Calculations on Hf2Zr2NbS10 (P3m1) with rev-vdW-DF2 yield a V/N of 21.6 A^3/atom.
Calculations on NiPtIr6 (P4/nmm) with DFT (PBEsol) yield a V/N of 13.8 A^3/atom.
Calculations on LaZr2Pd2 (I4/mmm) with DFT (PBEsol) yield a V/N of 22.8 A^3/atom.
With WC, we obtain for LuHOSe (P21/m) (remark: doubtful: it includes the strain energy of another functional's geometry) a formation enthalpy of -1.94 eV per atom.
Calculations on Pb2Sn2MgTe5 (R3m) with r2SCAN-L yield a hole conductivity effective mass (directional harmonic mean) of 0.127 mₑ.
With DFT (PBEsol), we obtain for chalcopyrite-type CuPN2 (-0.8% biaxial strain in the (100) plane) (remark: doubtful) a hole conductivity effective mass (directional harmonic mean) of 1.744 mₑ.
With DFT (PBEsol), we obtain for MgHg3SeSTe2 (Cm) (remark: doubtful: two programs disagree under PBEsol) a V/N of 30.0 A^3/atom.
With DFT (LDA), we obtain for PdCu2Al3 (P4/mmm) a density of states within about 0.2 eV of the Fermi energy of 0.244 states/eV per atom.
Calculations on Sr4Te3 (R-3m) with hybrid DFT (HSE06) yield a formation enthalpy of -1.63 eV per atom.
With HISS, we obtain for ScPtCo2 (P4/mmm) (spins up-up-down-down) a density of states within about 0.4 eV of the Fermi energy of 0.284 states/eV per atom, a largest atomic spin magnetic moment of 1.694 μB and an energy relative to the state initialized with parallel spins of -41.27 meV per Co atom.
With DFT (r2SCAN), we obtain for BaCu2O3 (Cmmm) (+1% biaxial strain in the (001) plane) a lattice parameter a of 4.021 Å, a length of lattice vector b of 11.70 Å, a lattice constant c of 3.854 Å, a calculated density of 5.721 g/cm³, a mean nearest-neighbour distance of 2.040 Å and a shortest Ba–neighbor distance in the first coordination shell of 2.785 Å.
Calculations on Ca3SiO (Pnma) (-1.5% uniaxial strain along [100]) with vdW-DF-cx (remark: doubtful: the gap is so narrow that the bands may be crossed or inverted) yield a calculated energy band gap of 0.04 eV. In experiments on unstrained Ca3SiO (Pnma), the band gap is 0.87 eV (powder, diffuse reflectance).
Calculations on MgHgGe2P4 (I-4) with DFT (r2SCAN) yield a V/N of 22.1 A^3/atom.
With SevenNet-0 (machine-learned potential), we obtain for Sc3PBi2 (P-3m1) a wavenumber of the lowest-lying optical phonon at the Brillouin zone centre (negative if imaginary) of 62.34 cm-1.
With hybrid DFT (HSE06), we obtain for NaCu2InTiSe4 (P-42m) (on the lattice of Cu2AgInTiSe4) a calculated lowest direct bandgap of 1.990 eV.
Calculations on Ru4PtNi (Cm) (Cm order with 38% unlike pairs) with MACE-MPA-0 (machine-learned potential) yield a V/N of 13.7 A^3/atom.
Calculations on CrAuSe4 (P2/m) (spins 120° spiral) with DFT (PBEsol) yield a largest atomic spin magnetic moment of 2.695 μB, a relative energy (ferromagnetic start = 0) of -34.87 meV per Cr atom and a density of states within about 0.4 eV of the Fermi energy of 0.215 states/eV per atom.
Calculations on Ta2SnTe3S3 (Cm) with r2SCAN+D3(BJ) yield a V/N of 25.0 A^3/atom.
With PBEsol+DMFT, we obtain for TaRuNiSi3 (R3m) a largest local d moment surviving at long times in the paramagnet of 0.049 μB, a largest instantaneous d-electron local moment of 1.396 μB and a mass enhancement m*/m of 1.052.
Calculations on Zr6GeP2 (P-62m) with DFT (PBEsol) yield a density of states within about 0.2 eV of the Fermi energy of 0.331 states/eV per atom.
Calculations on Rh4CuNiAl6 (C2/m) with hybrid DFT (HSE06) yield a formation enthalpy of -1.03 eV per atom.
With revTPSS, we obtain for Cu3AsS4 (P-43m) a V/N of 17.4 A^3/atom. Experimentally, Cu3AsS4 (Pmn21) has a volume of 18.37 Å³/atom (diffraction).
Calculations on Sr2PtZn3Ga4 (P-4m2) with optB88-vdW yield a V/N of 21.0 A^3/atom.
Calculations on GaAlPAs (P3m1) (+3% biaxial strain in the (0001) plane) with PBEsol+D3(BJ) yield an effective mass of electrons of 0.10 mₑ.
With DFT (r2SCAN), we obtain for CrPt4Au3 (I4/mmm) (on the lattice of CrPt4Cu3) a total magnetic moment per atom of 0.38 μB per atom.
With DFT (r2SCAN), we obtain for Ru5NiAl6 (Cmmm) a lattice parameter a of 4.180 Å, a length of lattice vector b of 12.54 Å, a lattice constant c of 5.970 Å, a calculated density of 7.708 g/cm³ and a mean nearest-neighbour distance of 2.552 Å.
With DFT (r2SCAN), we obtain for Ba2AgSbO6 (I4/m) (-2.4% uniaxial strain along [001]) an effective mass of electrons of 2.03 mₑ.
Calculations on CI3F3Si (C2/m) (at 4.5 GPa) with HSE06+D3 yield a lattice parameter a of 11.85 Å, a length of lattice vector b of 9.639 Å, a lattice constant c of 6.369 Å, a calculated density of 4.413 g/cm³, a mean nearest-neighbour distance of 1.806 Å and a shortest I–neighbor distance in the first coordination shell of 2.372 Å.
With DFT (PBEsol), we obtain for SbAsTe3 (P1) a relative energy vs. P21/m ordering of -0.434 meV per atom.
Calculations on HfTaNbN3 (P3m1) (on the lattice of VTaNbN3) with WC yield a density of states within about 0.2 eV of the Fermi energy of 0.353 states/eV per atom.
With hybrid DFT (HSE06), we obtain for MgGaAlSe2TeS (P1) (P1 order with 50% unlike pairs) a calculated density of 3.947 g/cm³, a mean nearest-neighbour distance of 2.406 Å, a lattice parameter a of 6.769 Å, a length of lattice vector b of 8.285 Å and a lattice constant c of 10.68 Å.
With HISS, we obtain for Fe2P-type Pd2Si (-1% biaxial strain in the (11-20) plane) a density of states within about 0.2 eV of the Fermi energy of 0.152 states/eV per atom, a strain energy per atom of 1.501 meV per atom and an average in-plane stress (σxx + σyy)/2 (tensile > 0) of -1.825 GPa.